DFT results

When wurtzite ZnTe (+0.75% uniaxial strain along [11-20]) is calculated with PET-OMat-S (machine-learned potential), the directionally averaged lattice thermal conductivity κL at room temperature is 12.76 W m-1 K-1, the κph(300 K) perpendicular to the c axis is 12.50 W m-1 K-1, the lattice contribution to the c-axis thermal conductivity at room temperature is 13.27 W m-1 K-1 and the κl,avg (300 K, no isotope scattering) is 13.14 W m-1 K-1. As measured, unstrained ZnTe (F-43m) has a thermal conductivity of 0.18 W/(cm K) (300 K, lattice part). As measured, unstrained ZnTe (cubic, F-43m) has a thermal conductivity of 0.18 W/(cm K) (300 K).
We ran PET-OMAD-S (machine-learned potential) on Al1 Ga1 N2 in P3m1, trigonal (at 6 GPa) and found that its directionally averaged lattice thermal conductivity κL at room temperature is 183.3 W m-1 K-1, its κph(300 K) perpendicular to the c axis is 211.2 W m-1 K-1, its lattice contribution to the c-axis thermal conductivity at room temperature is 127.5 W m-1 K-1 and its κl,avg (300 K, no isotope scattering) is 201.0 W m-1 K-1.
We ran DFT (PBEsol) on Hg4 S1 Se3 in P4̄3m, cubic (remark: doubtful; metallic, and in good metals electrons carry most of the heat; the lattice part leaves out scattering by electrons, so may be too high) and found that its directionally averaged lattice thermal conductivity κL at room temperature is 0.848 W m-1 K-1 and its κl,avg (300 K, no isotope scattering) is 0.850 W m-1 K-1.
We ran DFT (r2SCAN) on Mg1 S3 Zn2 in I4̄m2, tetragonal and found that its directionally averaged lattice thermal conductivity κL at room temperature is 15.54 W m-1 K-1, its κph(300 K) perpendicular to the c axis is 17.18 W m-1 K-1 and its κl,avg (300 K, no isotope scattering) is 16.17 W m-1 K-1.
We ran PET-MAD-S 1.6 (machine-learned potential) on Al4 P3 Sb1 in R3m, rhombohedral (+2.4% uniaxial strain along [0001]) and found that its directionally averaged lattice thermal conductivity κL at room temperature is 31.10 W m-1 K-1, its κph(300 K) perpendicular to the c axis is 40.67 W m-1 K-1 and its κl,avg (300 K, no isotope scattering) is 31.36 W m-1 K-1.
We ran PET-OMAD-S (machine-learned potential) on wurtzite CdS in P6₃mc, hexagonal (-1% uniaxial strain along [11-20]) and found that its directionally averaged lattice thermal conductivity κL at room temperature is 14.52 W m-1 K-1, its κph(300 K) perpendicular to the c axis is 13.66 W m-1 K-1, its lattice contribution to the c-axis thermal conductivity at room temperature is 16.25 W m-1 K-1 and its κl,avg (300 K, no isotope scattering) is 15.29 W m-1 K-1. As measured, unstrained CdS (P63mc) has a thermal conductivity of 20 W/(m K) (300 K, approximate). As measured, unstrained CdS (greenockite, P63mc) has a thermal conductivity of 14 W/(m K) (in the basal plane) and a thermal conductivity of 16 W/(m K) (along c).
We ran DFT (PBEsol) on SrZrO2Te in P4mm (remark: doubtful: two programs disagree under PBEsol) and found that its directionally averaged lattice thermal conductivity κL at room temperature is 7.670 W m-1 K-1, its κph(300 K) perpendicular to the c axis is 9.375 W m-1 K-1 and its κl,avg (300 K, no isotope scattering) is 7.772 W m-1 K-1.
We ran DFT (r2SCAN) on Hf1 O2 in Pbcn, orthorhombic (remark: doubtful: two programs disagree under PBEsol) and found that its directionally averaged lattice thermal conductivity κL at room temperature is 12.86 W m-1 K-1 and its κl,avg (300 K, no isotope scattering) is 12.91 W m-1 K-1. Measurements on Hf1 O2 (phase not stated) find a thermal conductivity of 1.73 W/(m K) (ceramic).
When Y2CN2O2 in P-3m1 (+3% biaxial strain in the (0001) plane) is calculated with PET-OMAD-S (machine-learned potential), the directionally averaged lattice thermal conductivity κL at room temperature is 4.689 W m-1 K-1, the κph(300 K) perpendicular to the c axis is 5.361 W m-1 K-1, the lattice contribution to the c-axis thermal conductivity at room temperature is 3.345 W m-1 K-1 and the κl,avg (300 K, no isotope scattering) is 4.691 W m-1 K-1.
When wurtzite ZnSe is calculated with PET-MAD-S 1.6+D3(BJ) (machine-learned potential), the directionally averaged lattice thermal conductivity κL at room temperature is 20.73 W m-1 K-1, the κph(300 K) perpendicular to the c axis is 20.71 W m-1 K-1, the lattice contribution to the c-axis thermal conductivity at room temperature is 20.78 W m-1 K-1 and the κl,avg (300 K, no isotope scattering) is 21.91 W m-1 K-1. Experiment gives ZnSe (F-43m) a thermal conductivity of 18 W/(m K) (polycrystal, CVD) and a thermal conductivity of 18 W/(m K) (300 K, CVD material). Experiment gives ZnSe (sphalerite, F-43m) a thermal conductivity of 19 W/(m K).
We ran PET-MAD-S 1.6+D3(BJ) (machine-learned potential) on O1 Se2 Zn3 in Cmc2₁, orthorhombic and found that its directionally averaged lattice thermal conductivity κL at room temperature is 9.019 W m-1 K-1 and its κl,avg (300 K, no isotope scattering) is 9.450 W m-1 K-1.
When Mg1 N2 Zr1 in R3̄m, rhombohedral is calculated with PET-OMAD-S+D3(BJ) (machine-learned potential), the directionally averaged lattice thermal conductivity κL at room temperature is 18.96 W m-1 K-1, the κph(300 K) perpendicular to the c axis is 22.10 W m-1 K-1, the lattice contribution to the c-axis thermal conductivity at room temperature is 12.69 W m-1 K-1 and the κl,avg (300 K, no isotope scattering) is 19.87 W m-1 K-1.
When C1 Ge1 in R3̄m, rhombohedral (-0.5% biaxial strain in the (0001) plane) is calculated with PET-OMat-S (machine-learned potential), the directionally averaged lattice thermal conductivity κL at room temperature is 151.3 W m-1 K-1, the κph(300 K) perpendicular to the c axis is 166.7 W m-1 K-1, the lattice contribution to the c-axis thermal conductivity at room temperature is 120.5 W m-1 K-1 and the κl,avg (300 K, no isotope scattering) is 245.7 W m-1 K-1.
We ran PET-MAD-S 1.6+D3(BJ) (machine-learned potential) on rhombohedral Bi₂Te₃ in R3̄m, rhombohedral and found that its directionally averaged lattice thermal conductivity κL at room temperature is 1.656 W m-1 K-1, its κph(300 K) perpendicular to the c axis is 2.078 W m-1 K-1, its lattice contribution to the c-axis thermal conductivity at room temperature is 0.810 W m-1 K-1 and its κl,avg (300 K, no isotope scattering) is 1.667 W m-1 K-1. In the lab, it shows a thermal conductivity of 1.6 W/(m K) (lattice part, approximate), a thermal conductivity of 1.5 W/(m K) (rhombohedral, in the basal plane, approximate value) and a thermal conductivity of 1.29 W/(m K) (single crystal, along c).
When GaS in R-3m (-0.5% uniaxial strain along [0001]) is calculated with PET-OMat-S+D3(BJ) (machine-learned potential), the directionally averaged lattice thermal conductivity κL at room temperature is 19.08 W m-1 K-1, the κph(300 K) perpendicular to the c axis is 26.98 W m-1 K-1, the lattice contribution to the c-axis thermal conductivity at room temperature is 3.278 W m-1 K-1 and the κl,avg (300 K, no isotope scattering) is 19.93 W m-1 K-1. In the lab, unstrained GaS (P63/mmc) shows a thermal conductivity of 10 W/(m K) (single crystal, in the basal plane, 295 K, steady-state heat flow).
We ran DFT (r2SCAN) on Cd1 Mg1 O5 Zn3 in R3m, rhombohedral (remark: doubtful) and found that its directionally averaged lattice thermal conductivity κL at room temperature is 15.31 W m-1 K-1 and its lattice contribution to the c-axis thermal conductivity at room temperature is 6.313 W m-1 K-1.
When Be1 O6 Zn5 in P31m, trigonal is calculated with DFT (r2SCAN), the directionally averaged lattice thermal conductivity κL at room temperature is 19.96 W m-1 K-1, the κph(300 K) perpendicular to the c axis is 18.86 W m-1 K-1, the lattice contribution to the c-axis thermal conductivity at room temperature is 22.17 W m-1 K-1 and the κl,avg (300 K, no isotope scattering) is 21.28 W m-1 K-1.
When Hf1 S8 Sn3 in R3̄m, rhombohedral is calculated with PET-MAD-S 1.6 (machine-learned potential), the directionally averaged lattice thermal conductivity κL at room temperature is 5.481 W m-1 K-1, the κph(300 K) perpendicular to the c axis is 4.757 W m-1 K-1, the lattice contribution to the c-axis thermal conductivity at room temperature is 6.931 W m-1 K-1 and the κl,avg (300 K, no isotope scattering) is 5.549 W m-1 K-1.
When Mg1 O4 Zn3 in P4̄m2, tetragonal (+2% biaxial strain in the (001) plane) is calculated with PET-OMat-S (machine-learned potential), the directionally averaged lattice thermal conductivity κL at room temperature is 26.72 W m-1 K-1, the κph(300 K) perpendicular to the c axis is 28.05 W m-1 K-1, the lattice contribution to the c-axis thermal conductivity at room temperature is 24.06 W m-1 K-1 and the κl,avg (300 K, no isotope scattering) is 28.36 W m-1 K-1.
When Zn2SiO4 in I-42m (at 3 GPa) is calculated with PET-OMat-S+D3(BJ) (machine-learned potential), the directionally averaged lattice thermal conductivity κL at room temperature is 16.87 W m-1 K-1, the κph(300 K) perpendicular to the c axis is 15.11 W m-1 K-1, the lattice contribution to the c-axis thermal conductivity at room temperature is 20.39 W m-1 K-1 and the κl,avg (300 K, no isotope scattering) is 17.56 W m-1 K-1.
We ran PET-OMAD-S (machine-learned potential) on K1 O2 Tl1 in R3m, rhombohedral and found that its directionally averaged lattice thermal conductivity κL at room temperature is 4.453 W m-1 K-1, its κph(300 K) perpendicular to the c axis is 5.263 W m-1 K-1, its lattice contribution to the c-axis thermal conductivity at room temperature is 2.833 W m-1 K-1 and its κl,avg (300 K, no isotope scattering) is 4.464 W m-1 K-1.
When Al2 As3 In2 P1 in R3m, rhombohedral is calculated with PET-OMAD-S (machine-learned potential), the directionally averaged lattice thermal conductivity κL at room temperature is 12.00 W m-1 K-1, the κph(300 K) perpendicular to the c axis is 14.80 W m-1 K-1, the lattice contribution to the c-axis thermal conductivity at room temperature is 6.392 W m-1 K-1 and the κl,avg (300 K, no isotope scattering) is 12.00 W m-1 K-1.
When Cu2 Se4 Sn1 Zn1 in I4̄2m, tetragonal is calculated with DFT (PBEsol) (remark: doubtful), the directionally averaged lattice thermal conductivity κL at room temperature is 7.647 W m-1 K-1, the κph(300 K) perpendicular to the c axis is 7.902 W m-1 K-1, the lattice contribution to the c-axis thermal conductivity at room temperature is 7.137 W m-1 K-1 and the κl,avg (300 K, no isotope scattering) is 7.760 W m-1 K-1. In the lab, it shows a thermal conductivity of 3.2 W/(m K) (stannite, 298 K).
We ran PET-MAD-S 1.6 (machine-learned potential) on Cd3 Mg1 S4 in P4̄m2, tetragonal and found that its directionally averaged lattice thermal conductivity κL at room temperature is 8.495 W m-1 K-1, its κph(300 K) perpendicular to the c axis is 8.985 W m-1 K-1, its lattice contribution to the c-axis thermal conductivity at room temperature is 7.515 W m-1 K-1 and its κl,avg (300 K, no isotope scattering) is 8.738 W m-1 K-1.
We ran PET-OMat-S (machine-learned potential) on 4H-ZnS in P6₃mc, hexagonal (+3.6% biaxial strain in the (0001) plane) and found that its directionally averaged lattice thermal conductivity κL at room temperature is 13.63 W m-1 K-1, its κph(300 K) perpendicular to the c axis is 13.65 W m-1 K-1, its lattice contribution to the c-axis thermal conductivity at room temperature is 13.59 W m-1 K-1 and its κl,avg (300 K, no isotope scattering) is 14.10 W m-1 K-1. Experimentally, ZnS (cubic, F-43m) has a thermal conductivity of 27 W/(m K) (single crystal, undoped). Experimentally, unstrained ZnS (cubic, F-43m) has a thermal conductivity of 0.27 W/(cm K), or 27 W/(m K) (300 K). Experimentally, unstrained ZnS (wurtzite, P63mc) has a thermal conductivity of 27 W/(m K) (in the basal plane).
When berndtite (SnS₂) in P3̄m1, trigonal is calculated with rVV10 (remark: doubtful: two programs disagree under rVV10), the directionally averaged lattice thermal conductivity κL at room temperature is 7.453 W m-1 K-1, the κph(300 K) perpendicular to the c axis is 10.20 W m-1 K-1, the lattice contribution to the c-axis thermal conductivity at room temperature is 1.964 W m-1 K-1 and the κl,avg (300 K, no isotope scattering) is 7.573 W m-1 K-1. In the lab, SnS2 (P-3m1) shows a thermal conductivity of 3.45 W/(m K) (nanostructure, 16 nm, in the basal plane, 295 K, microfabricated thermoelectric measurement platform).
When RbCuO2 in Cmcm is calculated with DFT (PBEsol) (remark: doubtful), the directionally averaged lattice thermal conductivity κL at room temperature is 4.394 W m-1 K-1 and the κl,avg (300 K, no isotope scattering) is 4.432 W m-1 K-1.
We ran DFT (r2SCAN) on Ca1 Se4 Zn3 in P4̄3m, cubic and found that its directionally averaged lattice thermal conductivity κL at room temperature is 3.854 W m-1 K-1 and its κl,avg (300 K, no isotope scattering) is 3.950 W m-1 K-1.
When Ga1 Sb1 is calculated with DFT (PBEsol), the directionally averaged lattice thermal conductivity κL at room temperature is 32.35 W m-1 K-1 and the κl,avg (300 K, no isotope scattering) is 33.24 W m-1 K-1. Experiment gives it a thermal conductivity of 0.33 W/(cm K) (cubic, 300 K).
When Li1 Na1 S1 in P4/nmm, tetragonal is calculated with DFT (r2SCAN), the directionally averaged lattice thermal conductivity κL at room temperature is 4.442 W m-1 K-1, the κph(300 K) perpendicular to the c axis is 4.621 W m-1 K-1, the lattice contribution to the c-axis thermal conductivity at room temperature is 4.084 W m-1 K-1 and the κl,avg (300 K, no isotope scattering) is 4.529 W m-1 K-1.
We ran PET-OMat-S (machine-learned potential) on Al1 N1 in F4̄3m, cubic (-0.75% uniaxial strain along [111]) and found that its directionally averaged lattice thermal conductivity κL at room temperature is 282.2 W m-1 K-1, its κph(300 K) perpendicular to the c axis is 279.6 W m-1 K-1, its lattice contribution to the c-axis thermal conductivity at room temperature is 287.2 W m-1 K-1 and its κl,avg (300 K, no isotope scattering) is 282.6 W m-1 K-1. Experiment gives Al1 N1 (P63mc) a thermal conductivity of 2.5 W/(cm K) (single crystal, 300 K, grown by sublimation). Experiment gives unstrained Al1 N1 (P63mc) a thermal conductivity of 285 W/(m K) (300 K). Experiment gives unstrained Al1 N1 (wurtzite, P63mc) a thermal conductivity of 180 W/(m K) (ceramic).
We ran PET-MAD-S 1.6+D3(BJ) (machine-learned potential) on Se1 Sr2 Te1 in R3m, rhombohedral and found that its directionally averaged lattice thermal conductivity κL at room temperature is 1.625 W m-1 K-1, its κph(300 K) perpendicular to the c axis is 1.842 W m-1 K-1, its lattice contribution to the c-axis thermal conductivity at room temperature is 1.192 W m-1 K-1 and its κl,avg (300 K, no isotope scattering) is 1.636 W m-1 K-1.